{"formula": "hexagonal CsMnF3", "sg": "P63/mmc", "xc": "r2SCAN+U", "largest atomic moment [μB]": 4.29, "magnetisation [T]": 0.00, "lead of parallel spins over the best other order [meV per magnetic atom]": -18, "expt.": "CsMnF3 (Pm-3m): ordered moment 4.77 μB (for Mn, 10 K, neutron powder diffraction)"}
{"formula": "PdAs2O6", "sg": "P-31m", "xc": "DFT-HSE06", "largest atomic moment [μB]": 1.44, "magnetisation [T]": 0.00, "lead of parallel spins over the best other order [meV per magnetic atom]": -29, "expt.": "ordered moment 1.92 μB (for Pd, 5 K, neutron powder diffraction)"}